Q: What does DFT-HSE06 give for hexagonal Gd2O3 in P-3m1 (-0.8% biaxial strain in the (11-20) plane)?
A: The net moment is 2.80 μB/atom.

Q: What does DFT-r2SCAN give for HfCoSi in Pnma ((001) biaxial strain, ε = -1.2%)?
A: The lattice constant a is 6.284 Å, the lattice constant b is 3.765 Å, the lattice constant c is 7.092 Å, the density is 10.51 g/cm³, the mean distance to the nearest neighbour is 2.432 Å and the shortest distance from Hf to its first shell of neighbours is 2.697 Å.

Q: What does DFT-HSE06 give for Ta2Se3 in P21/m (+1.5% uniaxial deformation along [100])?
A: The density of states within about 0.2 eV of the Fermi level is 0.286 states/eV per atom.

Q: What does DFT (LDA) give for Sc4S2TeSeCl4 in Cm (remark: doubtful: it includes the strain energy of another functional's geometry)?
A: The energy of formation is -1.96 eV/atom.

Task: estimate the DFT-PBEsol result for PrTiGe in P4/nmm ((100) biaxial strain, ε = +2.4%).
Answer: lattice constant c 7.937 Å, density 6.776 g/cm³, mean distance to the nearest neighbour 2.796 Å, shortest distance from Ti to its first shell of neighbours 2.682 Å, longest distance from Ti to its first shell of neighbours 2.845 Å and strain normal to the (100) plane -3.681 %
When unstrained PrTiGe (P4/nmm) is measured, a = 4.117, c = 7.872 Å (diffraction).

Q: What does DFT-PBEsol give for In5N2As2Sb in R3m (-1% uniaxial deformation along [0001])?
A: The volume is 23.6 Å³/atom.

Task: estimate the PET-OMAD-S (machine-learned potential) result for cadmium metaniobate (CdNb2O6) in C2/m ((001) biaxial strain, ε = -1.2%).
Answer: energy relative to the unstrained cell 2.678 meV/atom and mean in-plane stress, positive in tension -2.650 GPa

Q: What does vdW-DF2 give for silver oxide (Ag2O) in R-3m ((0001) biaxial strain, ε = +3.6%)?
A: The volume is 17.2 Å³/atom.
In experiments on unstrained Ag2O (Pn-3m), the volume is 17.50 Å³/atom (diffraction).

Task: estimate the DFT-r2SCAN result for U2PdC2 in I4/mmm (remark: doubtful).
Answer: volume 15.9 Å³/atom

Task: estimate the HSE12s result for Ti2Nb2WRu3 in P4mm (ordering with P4mm symmetry, 17% of pairs unlike).
Answer: density of states within about 0.4 eV of the Fermi level 0.376 states/eV per atom

Task: estimate the SevenNet-l3i5 (machine-learned potential) result for NpFe2Ge2 in I4/mmm.
Answer: volume 15.5 Å³/atom

Task: estimate the optB88-vdW result for Mg4CdZnS6 in P2/m (P = 8 GPa).
Answer: mean electron mass 0.31 m_e